Calculated properties

Ni9AlSn2 (space group I4/mmm), I4/mmm order with 56% unlike pairs / GGA-PBEsol / volume: 11.9 Å³ per atom
β-MoB (space group Cmcm, #63), (100) in-plane biaxial strain of +0.5% / GGA-PBEsol / volume: 10.2 Å³ per atom [measured: unstrained MoB (I41/amd): volume 10.23 Å³/atom (diffraction)]
V6CrRu (space group Cmmm, #65), at 20 GPa / SevenNet-l3i5 (machine-learned potential) / volume: 12.2 Å³ per atom
Au4Cu (space group I4/mmm) / MACE-MPA-0 (machine-learned potential) / volume: 16.9 Å³ per atom
C4H4GaI3N2 (space group P-1, #2) / rVV10 / volume: 19.1 Å³ per atom [measured: volume 19.56 Å³/atom (123 K, diffraction)]
ZrRuSi (space group Pnma, #62) / r²SCAN / volume: 16.1 Å³ per atom [measured: ZrRuSi (P-62m): volume 15.78 Å³/atom (diffraction)]
SiCl4 (space group I-43m), at 0.5 GPa / r2SCAN+D3(BJ) / volume: 30.4 Å³ per atom
Ca3Bi3As2PS3 (space group Cm, #8) / r²SCAN / volume: 25.6 Å³ per atom